ordered CsPbBr1.5I1.5 (Pmmm, No. 47), at 2 gigapascals
functional: DFT-PBEsol
cell volume per atom: 41.0 Å^3/atom

ordered Mg0.5Cd0.5Te (P-4m2, No. 115)
functional: DFT-PBE
cell volume per atom: 35.3 Å^3/atom

Sr4As2O (I4/mmm)
functional: DFT (LDA)
cell volume per atom: 26.0 Å^3/atom

BaPd2P2 (P4/mmm, No. 123)
functional: PET-OMat-S (machine-learned potential)
cell volume per atom: 21.3 Å^3/atom

MnSe (P6_3/mmc, No. 194)
functional: PET-OMat-S (machine-learned potential)
cell volume per atom: 19.1 Å^3/atom
experiment: MnSe (P63mc): volume 24.70 Å³/atom (diffraction)

MoNbN2 (P-6m2, No. 187)
functional: SevenNet-l3i5 (machine-learned potential)
cell volume per atom: 10.6 Å^3/atom

InGa2N2Bi (P3m1, No. 156)
functional: DFT-PBEsol
cell volume per atom: 18.2 Å^3/atom

PtNiSi2 (Cc, No. 9)
functional: PET-OMat-S (machine-learned potential)
cell volume per atom: 13.8 Å^3/atom

ordered Sn0.5Si0.5O2 (P2_1, No. 4), at 5 gigapascals
functional: PET-OMat-S (machine-learned potential)
cell volume per atom: 12.3 Å^3/atom

ordered PbZr0.5Ti0.5O3 (I4mm, No. 107), ε_biax = -1.6% in the (001) plane
functional: DFT-PBEsol
cell volume per atom: 13.3 Å^3/atom

TaTi2MoCN3 (P3m1)
functional: SevenNet-l3i5 (machine-learned potential)
cell volume per atom: 10.5 Å^3/atom

Mo4S3Se4Te (Pm)
functional: GFN1-xTB (tight binding)
remark: doubtful: it relaxed to a cell whose proportions differ from the given one's by over 8%
cell volume per atom: 19.1 Å^3/atom

YInGa2N4 (Pmmm, No. 47), at 15 gigapascals
functional: PET-MAD-S 1.6 (machine-learned potential)
cell volume per atom: 11.0 Å^3/atom

CrPS3 (C2/m, No. 12)
functional: rVV10
cell volume per atom: 19.4 Å^3/atom

NiCu9 (P-6m2), -1% uniaxial strain along [11-20]
functional: EAM (force field)
cell volume per atom: 11.8 Å^3/atom

rock-salt RbF (Fm-3m)
functional: DFT-PBE
cell volume per atom: 23.6 Å^3/atom
experiment: volume 22.43 Å³/atom (diffraction)

Pd3In2MnO8 (P-1)
functional: PBE+U
cell volume per atom: 12.2 Å^3/atom

Fe2ZrO4 (Fd-3m)
functional: PET-OMat-S (machine-learned potential)
cell volume per atom: 12.6 Å^3/atom

Zr2Nb3C2N3 (I4mm), -3% biaxial strain in the (100) plane
functional: DFT-PBE
cell volume per atom: 11.2 Å^3/atom

TaSbO5 (Cmcm, No. 63)
functional: revPBE
cell volume per atom: 14.3 Å^3/atom

bromargyrite (AgBr)
functional: PW91
cell volume per atom: 24.7 Å^3/atom
experiment: volume 24.04 Å³/atom (diffraction)

chalcopyrite ZnGeP2 (I-42d)
functional: optB88-vdW
cell volume per atom: 20.8 Å^3/atom
experiment: volume 20.05 Å³/atom (diffraction)

ordered MoSe0.25Te1.75 (Pm, No. 6)
functional: PBE+D3(BJ)
cell volume per atom: 23.7 Å^3/atom

MgSnN2 (I-42d, No. 122)
functional: PET-OMAD-S+D3(BJ) (machine-learned potential)
cell volume per atom: 13.7 Å^3/atom

ordered Hf0.5Ti0.5Ge (Pmma, No. 51)
functional: MACE-MPA-0 (machine-learned potential)
remark: doubtful
cell volume per atom: 17.6 Å^3/atom

ordered Zr0.8Hf0.2O2 (Immm, No. 71), at 6 gigapascals
functional: DFT-r2SCAN
cell volume per atom: 10.7 Å^3/atom

YCuOS (Pmm2, No. 25), ε_biax = +2.4% in the (001) plane
functional: MACE-MPA-0 (machine-learned potential)
cell volume per atom: 17.6 Å^3/atom

CuAu-ordered GaAs0.5Sb0.5
functional: DFT-PBE
cell volume per atom: 26.9 Å^3/atom

LiLa2RuO6 (P2_1/c, No. 14), +1.5% [010] uniaxial strain
functional: MACE-MPA-0 (machine-learned potential)
remark: not the ground state
cell volume per atom: 12.7 Å^3/atom
experiment: unstrained LiLa2RuO6 (P21/c): volume 12.20 Å³/atom (diffraction)

Ba2TiNbTe6 (P-3m1, No. 164)
functional: DFT-PBEsol
cell volume per atom: 30.8 Å^3/atom

Li4PCl (R-3m), -3% biaxial strain in the (0001) plane
functional: vdW-DF-cx
cell volume per atom: 17.7 Å^3/atom

YAu2Cd (Fm-3m, No. 225)
functional: AM05
cell volume per atom: 19.9 Å^3/atom